{"formula": "LiPdZn₂", "sg": "Fm3̄m", "case": "at 5 GPa", "xc": "DFT (r2SCAN)", "mean atomic volume [A^3/atom]": 13.1}
{"formula": "RbLaS2", "sg": "R-3m", "case": "+1% biaxial strain in the (0001) plane", "xc": "WC", "mean atomic volume [A^3/atom]": 30.1, "experiment": "unstrained RbLaS2 (R-3m): volume = 30.54 Å³/atom (293 K, diffraction)"}
{"formula": "monoclinic tantalum ditelluride", "sg": "C2/m", "case": "-0.5% biaxial strain parallel to (001)", "xc": "r²SCAN+D3(BJ)", "mean atomic volume [A^3/atom]": 26.3, "experiment": "unstrained TaTe2 (C2/m): volume = 26.32 Å³/atom (diffraction)"}
{"formula": "ordered Si₀.₅Ge₀.₅", "sg": "P3m1", "case": "ε_[0001] = +1.5%, uniaxial", "xc": "SCAN", "mean atomic volume [A^3/atom]": 21.6}
{"formula": "aluminum arsenate", "sg": "I4̄", "case": "ε_[001] = -2%, uniaxial", "xc": "PET-OMat-S+D3(BJ) (machine-learned potential)", "mean atomic volume [A^3/atom]": 16.0, "experiment": "unstrained AlAsO4 (P3121): volume = 13.66 Å³/atom (diffraction)"}
{"formula": "ordered Cd₀.₅Zn₀.₅HfO₃", "sg": "R3", "xc": "WC", "mean atomic volume [A^3/atom]": 12.1}
{"formula": "Sc₂GeSiO₇", "sg": "Cm", "xc": "PET-MAD-S 1.6 (machine-learned potential)", "mean atomic volume [A^3/atom]": 12.0}
{"formula": "GeBiSbTe₄", "sg": "C2/m", "xc": "PET-OMat-S (machine-learned potential)", "mean atomic volume [A^3/atom]": 31.3}
{"formula": "Ru2MoCN2", "sg": "P3m1", "xc": "DFT (PBEsol)", "mean atomic volume [A^3/atom]": 10.0}
{"formula": "neodymium oxybromide", "sg": "P4/nmm", "xc": "MACE-MPA-0 (machine-learned potential)", "remark": "not the ground state", "mean atomic volume [A^3/atom]": 20.8, "experiment": "volume = 20.49 Å³/atom (diffraction)"}
{"formula": "ordered TiCl₁.₅I₁.₅", "sg": "Pm", "case": "ε_[010] = +2.25%, uniaxial", "xc": "PBE+D3(BJ)", "mean atomic volume [A^3/atom]": 29.9}
{"formula": "4H-silicon carbide", "sg": "P6₃mc", "case": "ε_[11̄00] = +0.8%, uniaxial", "xc": "Vashishta (force field)", "mean atomic volume [A^3/atom]": 10.3, "experiment": "unstrained SiC (R3m): volume = 10.35 Å³/atom (diffraction)"}
{"formula": "K₂CuBiBr₆", "sg": "Fm3̄m", "case": "at 1 GPa", "xc": "PET-MAD-S 1.6 (machine-learned potential)", "mean atomic volume [A^3/atom]": 31.5}
{"formula": "Pb₄AsTe₂Br", "sg": "P1̄", "case": "chemically ordered, C2/m", "xc": "DFT-LDA", "mean atomic volume [A^3/atom]": 30.3}
{"formula": "ordered Sn₀.₂₅Ge₀.₅₆₂₅Si₀.₁₈₇₅", "sg": "P3m1", "xc": "DFT (PBEsol)", "mean atomic volume [A^3/atom]": 25.0}
{"formula": "ScInAl₂O₆", "sg": "P3̄m1", "case": "at 6 GPa", "xc": "PET-MAD-S 1.6 (machine-learned potential)", "mean atomic volume [A^3/atom]": 10.3}